{"formula": "Zn2SSe", "sg": "P3m1", "case": "Al substituting for Zn (site 3 of 6), 16.7% Al", "xc": "PBEsol+D3(BJ)", "theoretical largest Eg near the Fermi energy [eV]": 1.184, "theoretical gap between the highest occupied and lowest unoccupied levels [eV]": 0.000}
{"formula": "InGa3SeS3", "sg": "P3m1", "xc": "HSE06", "theoretical largest Eg near the Fermi energy [eV]": 1.994, "theoretical gap between the highest occupied and lowest unoccupied levels [eV]": 1.994}
{"formula": "2H-copper(I) aluminate", "case": "neutral Al antisite on the Cu site (Al(Cu)), supercell size: 32 atoms", "xc": "LAK", "theoretical largest Eg near the Fermi energy [eV]": 0.732, "theoretical gap between the highest occupied and lowest unoccupied levels [eV]": 0.000}
{"formula": "Ag2BiO3", "sg": "Pc", "case": "neutral O interstitial, 24-atom cell", "xc": "PBE", "theoretical largest Eg near the Fermi energy [eV]": 0.984, "theoretical gap between the highest occupied and lowest unoccupied levels [eV]": 0.000, "expt.": "Ag2BiO3 (Pnn2): optical gap 1.25 eV (roughly, at an unstated temperature, by spectroscopic ellipsometry, on a polycrystal)"}
{"formula": "CsKHCl", "sg": "P4mm, tetragonal", "xc": "r2SCAN+D3(BJ)", "theoretical largest Eg near the Fermi energy [eV]": 3.407, "theoretical gap between the highest occupied and lowest unoccupied levels [eV]": 3.407}
{"formula": "HfZr2TiO8", "sg": "C222", "xc": "HSE06", "theoretical largest Eg near the Fermi energy [eV]": 4.619, "theoretical gap between the highest occupied and lowest unoccupied levels [eV]": 4.619}
{"formula": "Al7P2As2Sb3", "sg": "R3m, rhombohedral", "case": "Si substitutional on P (Si(P)) (site 2 of 2), Si doping level: 16.7%", "xc": "PBEsol+D3", "theoretical largest Eg near the Fermi energy [eV]": 0.617, "theoretical gap between the highest occupied and lowest unoccupied levels [eV]": 0.000}
{"formula": "Sn4Ge7Si", "sg": "P3m1", "case": "neutral Ge-on-Sn antisite (site 1 of 4), 36-atom cell", "xc": "r2SCAN0", "remark": "doubtful", "theoretical largest Eg near the Fermi energy [eV]": 0.217, "theoretical gap between the highest occupied and lowest unoccupied levels [eV]": 0.217}
{"formula": "HfSiC2", "sg": "R3m, rhombohedral", "case": "B substitutional on Si (B(Si)), 1 in every 7 substituted", "xc": "HSE06", "theoretical largest Eg near the Fermi energy [eV]": 1.506, "theoretical gap between the highest occupied and lowest unoccupied levels [eV]": 0.000, "cell spin magnetic moment [μB]": 0.997, "largest on-site spin moment [μB]": 0.180}
{"formula": "TiO2", "sg": "P6222", "xc": "r2SCAN0", "theoretical largest Eg near the Fermi energy [eV]": 6.200, "theoretical gap between the highest occupied and lowest unoccupied levels [eV]": 6.200, "expt.": "TiO2 (phase not stated): band gap 3.2 eV (bulk)"}
{"formula": "ordered InGa0.5Al0.5O3", "sg": "P-6m2, hexagonal", "case": "F substitutional on O (F(O)) (next to 3 Al), F doping level: 5.56%", "xc": "PBEsol", "theoretical largest Eg near the Fermi energy [eV]": 1.649, "theoretical gap between the highest occupied and lowest unoccupied levels [eV]": 0.000}
{"formula": "ordered Mg0.125Zn0.875O", "sg": "P3m1, trigonal", "case": "N substitutional on O (N(O)) (site 8 of 8), N doping level: 4.17%", "xc": "PBEsol", "remark": "doubtful: the moment doesn't fit the electron count, so bands are partly filled on this k-mesh", "theoretical largest Eg near the Fermi energy [eV]": 0.518, "theoretical gap between the highest occupied and lowest unoccupied levels [eV]": 0.000}
{"formula": "wurtzite ZnS", "sg": "P63mc", "case": "neutral O interstitial, 36-atom cell", "xc": "PBEsol", "theoretical largest Eg near the Fermi energy [eV]": 2.121, "theoretical gap between the highest occupied and lowest unoccupied levels [eV]": 2.121, "expt.": "undoped ZnS (2H, P63mc): band gap 3.91 eV (2 K, gap at Gamma)"}
{"formula": "GeSc2Te4", "sg": "I-4m2, tetragonal", "xc": "PBEsol", "theoretical largest Eg near the Fermi energy [eV]": 0.207, "theoretical gap between the highest occupied and lowest unoccupied levels [eV]": 0.207}
{"formula": "cadmium aluminum selenide", "sg": "I4_1/amd, tetragonal", "xc": "r2SCAN", "theoretical largest Eg near the Fermi energy [eV]": 2.111, "theoretical gap between the highest occupied and lowest unoccupied levels [eV]": 2.111, "expt.": "CdAl2Se4 (I-4): band gap 2.95 eV (single crystal, 295 K, transmittance and reflectance)"}
{"formula": "alpha-dirhodium trioxide", "xc": "r2SCAN", "theoretical largest Eg near the Fermi energy [eV]": 0.959, "theoretical gap between the highest occupied and lowest unoccupied levels [eV]": 0.959, "expt.": "band gap 1.4 eV (I)"}
{"formula": "GaAl4As3Sb2", "sg": "Cm", "case": "neutral Al interstitial, 30-atom cell", "xc": "r2SCAN", "theoretical largest Eg near the Fermi energy [eV]": 0.395, "theoretical gap between the highest occupied and lowest unoccupied levels [eV]": 0.000}
{"formula": "AuAlC2N4", "sg": "C2/m", "xc": "PBEsol", "theoretical largest Eg near the Fermi energy [eV]": 2.005, "theoretical gap between the highest occupied and lowest unoccupied levels [eV]": 2.005}
{"formula": "MgO", "sg": "Fm-3m", "xc": "LDA", "theoretical largest Eg near the Fermi energy [eV]": 4.489, "theoretical gap between the highest occupied and lowest unoccupied levels [eV]": 4.489, "expt.": "band gap 8.0 eV (NaCl type)"}
{"formula": "ordered GaTe0.25Se0.5S0.25", "sg": "P3m1, trigonal", "case": "Sb substitutional on Se (Sb(Se)) (site 1 of 2), 1 in every 8 substituted", "xc": "r2SCAN", "remark": "doubtful", "theoretical largest Eg near the Fermi energy [eV]": 0.792}
{"formula": "ordered WS0.75Se1.25", "sg": "P3m1, trigonal", "case": "Mo substitutional on W (Mo(W)) (site 4 of 4), 1 in every 12 substituted", "xc": "HSE06@PBE", "theoretical largest Eg near the Fermi energy [eV]": 1.162, "theoretical gap between the highest occupied and lowest unoccupied levels [eV]": 1.162}
{"formula": "2H-tungsten(IV) sulfide", "xc": "optB88-vdW", "theoretical largest Eg near the Fermi energy [eV]": 0.977, "theoretical gap between the highest occupied and lowest unoccupied levels [eV]": 0.977, "expt.": "band gap 1.3 eV (single crystal, p-type)"}
{"formula": "LaLuSi2O7", "sg": "C2, monoclinic", "case": "Al substitutional on Si (Al(Si)), Al doping level: 16.7%", "xc": "PBE", "theoretical largest Eg near the Fermi energy [eV]": 4.739, "theoretical gap between the highest occupied and lowest unoccupied levels [eV]": 0.000}
{"formula": "hexagonal lanthanum(III) oxide", "sg": "P-3m1, trigonal", "case": "at a (0001) biaxial strain of +2%", "xc": "HSE06", "theoretical largest Eg near the Fermi energy [eV]": 5.087, "theoretical gap between the highest occupied and lowest unoccupied levels [eV]": 5.087, "expt.": "unstrained La2O3 (P-3m1): band gap 6.0 eV (indirect, approximate)"}